Benchmark for Zr2Ga3 (Fdd2)

Volume: calculated: GGA-PBEsol 17.55 Å³/atom; r2SCAN+rVV10 17.78 Å³/atom; r²SCAN 17.94 Å³/atom | experiment: 17.85 Å³/atom (diffraction)